Calculations on chalcopyrite magnesium silicon nitride with r²SCAN yield a unit-cell parameter a of 4.588 Å, a lattice parameter c of 8.013 Å, a crystal density of 3.167 g/cm³, a ⟨d_NN⟩ of 1.835 Å, a d_min(N–first shell) of 1.750 Å and a d_max from N to its first coordination shell of 1.750 Å. Experimentally, MgSiN2 (Pna21) has a density of 3.12 g/cm³ (X-ray density, X-ray powder diffraction). Calculations on Bi2 Ga1 S6 Sc1 (#6) with WC yield a calculated bandgap energy of 0.71 eV. With PBEsol, we obtain for Au1 Cl1 Cs3 I2 Na1 (#6) a calculated bandgap energy of 3.28 eV. With PBEsol, we obtain for Cd1 K2 S3 Se1 Sn1 (#8) (remark: doubtful) a harmonic average of the effective mass of holes over crystal directions of 1.563 m₀. With r²SCAN, we obtain for ordered Mg0.25Hg0.75Se0.25Te0.75 (#38) a shear modulus (VRH average) of 13.08 GPa, a polycrystalline Young's modulus (Hill) of 35.47 GPa, a max. Γ phonon freq. (computed cell) of 259.9 cm⁻¹, a polycrystalline Poisson's ratio ν (Hill average) of 0.356, an isotropic aggregate V_P of 2.948 km s⁻¹ and a v_t (polycrystal) of 1.393 km s⁻¹. Calculations on ordered ZnS0.25Te0.75 (#8) with PBEsol yield a volume of 25.5 Å³ per atom. Calculations on Be1 S3 Te1 Zn3 (#156) with BEEF-vdW yield a calculated lowest direct band-gap energy E_dir of 0.339 eV. Calculations on lithium metastannate (Li2SnO3) (#36) with rigid-ion Morse (force field) (remark: without LO-TO splitting) yield a top zone-centre optical mode of 770 cm⁻¹. Calculations on Cr1 Mn2 Ru1 (#225) with LDA (remark: doubtful) yield a volume of 11.6 Å³ per atom. Calculations on SnWS4 (Cm) with rVV10 yield a bulk modulus B of 34 GPa. Calculations on C2 Ge2 Ti3 V1 (#156) with MACE-MPA-0 (machine-learned potential) yield a formation enthalpy of -0.77 eV per atom. Calculations on Cu1 Mo3 (#71) with r²SCAN yield a calculated bandgap energy of 0.00 eV. Calculations on ZrPd3Au2 (Cmmm) (-2% biaxial strain in the (001) plane) with r²SCAN yield a unit-cell parameter a of 4.004 Å, a b-axis lattice constant of 12.13 Å, a lattice parameter c of 4.019 Å, a crystal density of 13.68 g/cm³, a ⟨d_NN⟩ of 2.825 Å and a d_min(Pd–first shell) of 2.823 Å. With PBEsol, we obtain for Pd2 Sn1 Y1 (#225) a volume of 18.7 Å³ per atom. In experiments on it, the volume is 18.96 Å³/atom (diffraction). With PBEsol, we obtain for Ga1 P1 Pt5 (#123) (-4.5% uniaxial strain along [110]) a volume of 14.6 Å³ per atom. With PET-OMat-S (machine-learned potential), we obtain for ordered BaAgP0.5As0.5 (#38) a volume of 27.6 Å³ per atom. With r²SCAN, we obtain for Ca1 Cu1 Si3 (#107) a volume of 16.8 Å³ per atom. Calculations on ordered W0.5Mo0.5Rh (#25) with HSE06 (remark: doubtful: it includes the strain energy of another functional's geometry) yield a formation enthalpy of -0.21 eV per atom. Calculations on Al1 Se1 Si1 (#166) with rev-vdW-DF2 (remark: without LO-TO splitting) yield a top zone-centre optical mode of 488 cm⁻¹. Calculations on Mg2CdHgSe4 (I-4) with r²SCAN yield a volume of 27.7 Å³ per atom. With r2SCAN+rVV10, we obtain for Ag1 Cd1 Cu1 Ge1 S4 (#82) an effective mass of electrons of 0.13 m₀. Calculations on Y5AlN6 (Cmmm) (on the lattice of Sc5AlN6) with PBEsol yield a softest optical mode frequency at q = 0 (negative if unstable) of -264.1 cm⁻¹. With PET-MAD-S 1.6 (machine-learned potential), we obtain for Mo1 N4 Ta1 W2 (#38) a softest optical mode frequency at q = 0 (negative if unstable) of 70.17 cm⁻¹. Calculations on RbK3S2 (P-4m2) with B1WC yield a calculated lowest direct band-gap energy E_dir of 3.274 eV.